formula, symmetry, system, method, remark, result, experiment
La2ScAlO6, P21/c, "Ca substituting for Sc, 1 in 4", HISS, doubtful, net spin magnetization integrated over the cell 1 Bohr magnetons, -
YPt2Zn, P4/mmm, "neutral Pt vacancy, 32-atom cell, from the pure elements", PBEsol, -, formation energy 1.75 eV, -
Mg2Pt6B, Fm-3m, "neutral B vacancy, 36-atom cell", SCAN+rVV10, -, electronic density of states near the Fermi level (within about 0.4 eV) 0.580 states/eV per atom, -
Cu4Ag, I4/mmm, "nickel dopant on a copper site (next to 12 Cu), 1 in every 20 substituted", r2SCAN, -, "lattice parameter along the a axis 2.712 Å; length of lattice vector c 17.12 Å; doped-site bond distance d_avg, averaged over the 12 nearest neighbours 2.543 Å; atomic volume change ΔΩ/Ω0 -0.479 %", -
(010)-oriented BaTeI surface, Immm, 6.5 Å slab, EV93, -, ionisation energy 4.76 eV, -
(101)-oriented Lu2Ba3O6 surface, I4/mmm, 8.4 Å slab, r²SCAN+rVV10, -, surface energy 0.91 J/m², -
SrMg3Cu, P21/m, "neutral Sr vacancy, 60-atom cell, from the pure elements", HSE06, doubtful: it includes the strain energy of another functional's geometry, formation energy 1.74 eV, -
CoCuAl2, Fm-3m, "(110) surface, 4.1 Å film", r2SCAN, -, nearest-neighbor distance averaged over all atoms 2.471 Å; distance between the top and bottom atomic planes of the slab 2.075 Å; shortest interatomic distance d_min 2.463 Å, -
(10-10)-oriented Pd2ScMg2 surface, P-3m1, 11.7 Å slab, TM, doubtful: it includes the strain energy of another functional's geometry, surface energy 1.47 J/m², -
(110)-oriented AlCoMn2 surface, P4mm, 6.0 Å slab, HSE06, -, theoretical bandgap 0.00 eV, -
ZnHg2La, Fm-3m, "cadmium dopant on a zinc site, 1 in every 8 substituted", PBEsol, doubtful, ΔE_sub -0.41 eV, -
TlMoOI4, P1, "neutral iodine monovacancy (site 2 of 2), 28-atom supercell", r²SCAN+rVV10, not the ground state, average outward displacement of the defect's nearest neighbors 0.319 Å; largest displacement magnitude among host-lattice atoms 0.372 Å, -
SnGaBaH, P3m1, "arsenic dopant on a tin site, 1 in every 9 substituted", PET-MAD-S 1.6 (machine-learned potential), -, ΔE_sub -0.36 eV, -
Pt2LaGe, Cmcm, -, PET-OMat-S (machine-learned potential), -, isotropic shear modulus μ (Hill approximation) 16.05 GPa; E_Hill 45.97 GPa; Hill-averaged Poisson ratio 0.432; longitudinal sound speed in the polycrystalline material 3.346 km s⁻¹; shear sound speed (polycrystalline) 1.159 km s⁻¹; θD from elastic constants 142.4 K, -
(10-11)-oriented InZn2Ba4 surface, R-3m, 9.8 Å slab, r²SCAN+SOC, -, electronic density of states near the Fermi level (within about 0.2 eV) 0.804 states/eV per atom, -
(110)-oriented RhZrAs surface, F-43m, 10.7 Å slab, LDA, -, theoretical bandgap 0.00 eV, -
(010)-oriented CaSr2P4 surface, Fdd2, 4.3 Å slab, LDA, doubtful: it includes the strain energy of another functional's geometry, surface energy 0.70 J/m², -
(100)-oriented GaIn4Hf2 surface, P4/mbm, 10.0 Å slab, PET-OMAD-S (machine-learned potential), -, surface energy 1.33 J/m², -
Ca4Pd2N, I4/mmm, "(100) surface, 7.0 Å film", HSE03, "doubtful: the k-mesh, or the interpolation on it, may be too coarse", electronic density of states near the Fermi level (within about 0.2 eV) 0.310 states/eV per atom, -
AlPt2Ti, P4/mmm, -, PBEsol, -, lowest optical phonon frequency at Γ (imaginary shown as negative) 80.21 1/cm, -
GdVO3, Pnma, -, PBEsol, not the ground state; without LO-TO splitting, highest optical phonon frequency at Γ 543 1/cm, -
Ir3MnLa2Si4, P-4m2, "neutral antisite manganese on the lanthanum sublattice, 30-atom supercell, referenced to the pure elements", HSE06, doubtful: it includes the strain energy of another functional's geometry, formation energy 3.05 eV, -
K2SCl4Br2, I4/m, -, SevenNet-l3i5 (machine-learned potential), -, ΔHf -0.96 eV atom⁻¹, -
(111)-oriented Co3V surface, Pm-3m, 8.0 Å slab, PBEsol+DMFT, -, largest long-lived d-shell local moment in the paramagnetic state 0.413 Bohr magnetons; largest instantaneous d-electron local moment 1.929 Bohr magnetons; QP mass enhancement 1.590, -
Y8CoAgAu, Cm, -, PBEsol, -, ΔHf -0.25 eV atom⁻¹, -
ordered chalcopyrite SnZnP2, -, -, HSE06, -, theoretical largest energy gap near the Fermi level 1.682 eV; theoretical energy separation between the highest filled and lowest empty states 1.682 eV, band gap = 1.6 eV (chalcopyrite)
Ni4Zr3Ge2Si2, C2/m, "neutral hydrogen interstitial, 33-atom supercell, referenced to the pure elements", LDA, doubtful: it includes the strain energy of another functional's geometry, formation energy 0.13 eV, -
SnTiS2Se2, Imm2, -, r2SCAN, -, volume per atom 23.7 Å³ per atom, -
Ni5AlAs, P4/mmm, "neutral Al vacancy, 28-atom cell, from the pure elements", r2SCAN, -, formation energy 4.41 eV, -
(100)-oriented In2AgPSe2 surface, I-4m2, 6.3 Å slab, r²SCAN+SOC, doubtful: it includes the strain energy of another functional's geometry, surface energy 0.57 J/m², -
(110)-oriented Ga5Co4Fe surface, P4/mmm, 8.0 Å slab, HSE06, doubtful, work function Φ 4.34 eV, -
(100)-oriented Ga2PtZr2 surface, P4/mbm, 6.5 Å slab, PBEsol, -, surface energy 2.07 J/m², -